LAK run on K2Mg2PAs [P4mm] finished: volume per atom = 25.7 Å³/atom
HSE06 run on Hf2O (hafnium oxide) [Pnnm] finished: volume per atom = 15.3 Å³/atom
BEEF-vdW run on ZrPtS3Se [Cm] (remark: doubtful: it relaxed to a cell whose proportions differ from the given one's by over 8%) finished: volume per atom = 24.0 Å³/atom
HSE06 run on intermetallic CaSc2Pd3 [P4/mmm] finished: volume per atom = 19.5 Å³/atom
r2SCAN run on NaLiRaSnSe4 [I-4], +1.2% [001] uniaxial strain finished: volume per atom = 29.7 Å³/atom
HSE06 run on Ba3Pd3Zn3GaSi2 [Cm] finished: volume per atom = 24.2 Å³/atom
MS0 run on NaLiSn2Cl6 (sodium lithium tin chloride) [R3] finished: volume per atom = 27.5 Å³/atom
PBEsol run on intermetallic SrMg2Sn2 [I4/mmm], +2.4% [110] uniaxial strain finished: volume per atom = 27.8 Å³/atom
PBEsol run on SrAl2Te4 [I422] finished: volume per atom = 32.0 Å³/atom
HSE06 run on BaRuAs2 [R-3m] finished: volume per atom = 22.2 Å³/atom
SCAN+rVV10 run on In5AlAs2Sb4 [P3m1], under biaxial strain of -1% in the (0001) plane finished: volume per atom = 30.9 Å³/atom
SCAN run on Mg3PCl3 [Pm] finished: volume per atom = 26.8 Å³/atom
LDA run on K3H2F [Immm], at a pressure of 4.5 GPa finished: volume per atom = 16.4 Å³/atom
r2SCAN run on Ba2LaZrO6 (barium lanthanum zirconium oxide) [C2/m], at a pressure of 8 GPa finished: volume per atom = 15.8 Å³/atom
HISS run on Zn4Si (zinc silicide) [I4/m] finished: volume per atom = 15.0 Å³/atom
PET-OMat-S (machine-learned potential) run on MgZnS2 (magnesium zinc sulfide) [I-42d], +3% [110] uniaxial strain finished: volume per atom = 21.8 Å³/atom
r2SCAN run on Zr2VCrGe2 [Immm] (remark: doubtful: the cells may be in different spin or electronic states, so their differences needn't come from the stated change) finished: volume per atom = 17.2 Å³/atom
SCAN+rVV10 run on Mg2ZnO3 (magnesium zinc oxide) [I4/mmm], at a pressure of 16 GPa finished: volume per atom = 8.7 Å³/atom
HSE06 run on intermetallic BaAg3In [I4mm] finished: volume per atom = 26.9 Å³/atom
SevenNet-0 (machine-learned potential) run on wurtzite-derived BeSiN2 finished: volume per atom = 8.5 Å³/atom [measured: volume 8.36 Å³/atom (diffraction)]
HSE06+D3 run on fluorite-type SrCl2 [Fm-3m], -2.4% uniaxial strain along [110] finished: volume per atom = 28.1 Å³/atom [measured: unstrained SrCl2 (Fm-3m): volume 28.30 Å³/atom (diffraction)]
PET-OMat-S (machine-learned potential) run on VMoN (vanadium molybdenum nitride) [P31m] finished: volume per atom = 11.4 Å³/atom
MACE-MPA-0 (machine-learned potential) run on Cs2PbSe2O8 [R-3m] finished: volume per atom = 19.5 Å³/atom
r2SCAN run on Ga2AlAsSb2 [I-4m2], -2% [110] uniaxial strain finished: volume per atom = 21.7 Å³/atom